Simulation summary

titanium orthosilicate (TiSiO4) (space group Cc, #9) by PBE → me* 3.25 m0
aluminium tantalate (AlTaO4) (space group P-4m2, #115) by r²SCAN0 → computed smallest valence-to-conduction band gap at the same k-point 5.651 eV
Cr6AuGe4 (space group R-3m) by PBE → unit-cell parameter a 5.221 Å, c-axis lattice parameter 19.41 Å
Na2MnSnTe4 (space group Cm, #8) by MACE-MPA-0 (machine-learned potential) → formation energy -0.5 eV/atom
ordered Sn0.5Si0.5Pb2 (space group P3m1, #156) by PET-MAD-S 1.6 (machine-learned potential) → atomic volume 36 Å3/atom
niobium(IV) telluride (NbTe2) (space group Pa-3, #205) by r2SCAN → density of states N(E) averaged over approximately EF ± 0.4 eV 1.165 states/eV per atom
hexagonal boron nitride, under uniaxial strain of +1.5% in the [1-100] direction, other dimensions fixed by rVV10 → ΔE vs. the undeformed cell 5.332 meV atom⁻¹, uniaxial stress (tension positive) 12.46 GPa
cadmium indium oxide (CdIn2O4) (space group Fd-3m, #227), lattice parameters set to CdGa2O4 values by PBE0@PBE → computed energy band gap 3.9 eV
TmEr2Mn13B2 (space group Cmmm) by PBE → unit-cell parameter a 5.103 Å, b-axis length 8.647 Å, c-axis lattice parameter 10.84 Å
cubic strontium titanium oxide, input space group Pmmm, No. 47 by MACE-MPA-0 (machine-learned potential) → bulk elastic modulus 174 GPa; vs experiment: bulk modulus 174.1 GPa (perovskite, cubic, 298 K, adiabatic, from single-crystal elastic constants, ultrasonic pulse)
CuAlAsCl (space group R3m, #160), (0001) biaxial strain, ε = -1.2% by PBEsol → strain perpendicular to the (0001) plane 0.827 %
stishovite (SiO2) (space group P42/mnm) by PBE → ε(0) 12; vs experiment: SiO2 (amorphous, fused quartz): static permittivity 3.9 (at 1 MHz)
omeiite (OsAs2) (space group Pnnm) by PBE (remark: without LO-TO splitting) → highest optical phonon frequency at Γ 312 cm-1
Li2PbTiO4 (space group I-4m2), at 2 GPa by LDA+U (remark: doubtful) → me* 0.88 m0
GeSi2O6 (space group C222, #21), +3.6% biaxial strain in (100), no Poisson relaxation by HSE06@PBE → computed smallest valence-to-conduction band gap at the same k-point 6.132 eV
wurtzite GaP (space group P63mc), +1.5% uniaxial strain along [1-100], other dimensions held by HSE06@PBE → computed smallest valence-to-conduction band gap at the same k-point 1.982 eV; vs experiment: GaP (wurtzite, P63mc): band gap 2.13 eV (nanostructure, 4 K)